DFT results

[PBEsol+DMFT] orthorhombic MoPt2 (space group Immm): highest long-lived on-site d-electron moment in the paramagnetic (PM) phase = 0.133 μB, maximum equal-time d-shell moment = 1.787 μB, quasiparticle mass enhancement 1/Z = 1.080
[MS2] scheelite-type LuVO4 (space group I41/a), +1.2% biaxial strain in the (110) plane: calculated Eg = 2.8 eV; vs measured: LuVO4 (I41/amd): optical gap = 3.76 eV (at an unstated temperature, by optical absorption, on a single crystal)